Simulation summary

Formula & Symmetry & System & Method & Cell volume per atom [Å³/atom] & lab value \\
\hline
Li4GeO4 & P-1, No. 2 & -2% (001) biaxial strain & rigid-ion Morse (force field) & 10.0 & unstrained Li4GeO4 (Cmcm): volume 9.60 Å³/atom (diffraction) \\
HfMoSi & F-43m, No. 216 & - & PET-OMat-S (machine-learned potential) & 19.6 & - \\
SnSi2 & P3m1, No. 156 & -1.2% (0001) biaxial strain & GFN1-xTB (tight binding) & 24.8 & - \\
beta-Cu2P2O7 & - & - & GGA-PBE & 11.7 & volume 10.91 Å³/atom (diffraction) \\
WMo3Se2Te6 & P3m1 & - & rVV10 & 25.2 & - \\
VW3S8 & Imm2 & - & PBE+D3(BJ) & 17.1 & - \\
BaCaTi2O6 & P4/mmm, No. 123 & +3% (001) biaxial strain & rigid-ion Morse (force field) & 12.5 & - \\
chalcopyrite CuGaSe2 & I-42d, No. 122 & ε_[001] = -1%, uniaxial & PBE+D3(BJ) & 21.7 & unstrained CuGaSe2 (I-42d): volume 21.76 Å³/atom (293 K, diffraction) \\